DFT results

Tl$_{2}$SnMg$_{2}$Te$_{4}$ (C2/m) by HSE06 hybrid DFT → calculated bandgap 1.09 eV
ZnSnAs2 (P-4m2) by HSE06 hybrid DFT → calculated bandgap 0.51 eV; vs expt.: ZnSnAs2 (chalcopyrite, I-42d): band gap = 0.73 eV (at Γ)
Mg$_{2}$In$_{2}$Se$_{3}$Te$_{2}$ (P$\bar{3}$m1) by TASK → calculated bandgap 2.01 eV
Cd2ZnTe3 (P3m1), +1% biaxial strain in the (0001) plane by AM05 → calculated bandgap 0.69 eV
ordered Al$_{0.5}$In$_{1.5}$SbBi (Fmm2) by mBJ → calculated bandgap 0.00 eV
ZrSnO$_{4}$ (P2$_{1}$/c) by mBJ → calculated bandgap 4.12 eV
MnNiIrPt (Pmmm) by HSE06 hybrid DFT → calculated bandgap 0.00 eV
Ba$_{2}$SrS$_{3}$ (Immm) by HSE06 hybrid DFT → calculated bandgap 3.19 eV
CaRe2O8 (P-3m1), on the lattice of CaMn2O8 by DD-RSH-CAM → calculated bandgap 7.58 eV
CrRh (Pmma), at 6 GPa by DFT (PBEsol) → calculated bandgap 0.00 eV
Hf$_{2}$Cr$_{3}$Mn (R$\bar{3}$m), +3.6% uniaxial strain along [11-20] by r2SCAN meta-GGA → calculated bandgap 0.00 eV
CdCN$_{2}$ (I$\bar{4}$2d), +1.5% biaxial strain in the (100) plane, other dimensions held by HSE06 hybrid DFT → calculated bandgap 3.71 eV
CaAl4As4Se (R3m) by TASK → calculated bandgap 2.35 eV
zinc blende Si$_{0.5}$Ge$_{0.5}$ by HSE06 hybrid DFT → calculated bandgap 1.09 eV; vs expt.: Si0.5Ge0.5 (alloy, amorphous): optical gap = 1.43 eV (film, hydrogenated a-Si,Ge:H, about 50 at.% Ge, magnetron sputtered, Tauc plot)
AgZnPO$_{4}$ (I$\bar{4}$), -0.8% biaxial strain in the (001) plane by MS0 → calculated bandgap 2.22 eV
PbSnSTe (P2/m) by SCAN → calculated bandgap 0.00 eV
Hf$_{2}$ZrRh (P4/mmm), +1.6% uniaxial strain along [110] by HSEsol+SOC → calculated bandgap 0.00 eV
InGa$_{3}$N$_{3}$As (Cm) by r²SCAN+D3(BJ) → calculated bandgap 0.00 eV
ZrNi$_{2}$Cu (I$\bar{4}$m2) by HSE06 hybrid DFT → calculated bandgap 0.00 eV
PbO (P6$_{3}$mc) by DD-RSH-CAM → calculated bandgap 2.87 eV; vs expt.: PbO (tetragonal alpha-PbO (litharge), P4/nmm): band gap = 1.8 eV (single crystal, reflectivity)
AlBrI$_{2}$ (P$\bar{1}$) by DD-r²SCANH → calculated bandgap 5.76 eV
KRhS$_{2}$ (P$\bar{3}$m1) by HSE06 hybrid DFT → calculated bandgap 2.29 eV
LaYPd$_{2}$O$_{5}$ (Pm) by DFT (PBEsol) → calculated bandgap 1.28 eV
ordered BaGaAlSe$_{2.5}$S$_{1.5}$ (P1) by HSE06 hybrid DFT → calculated bandgap 3.18 eV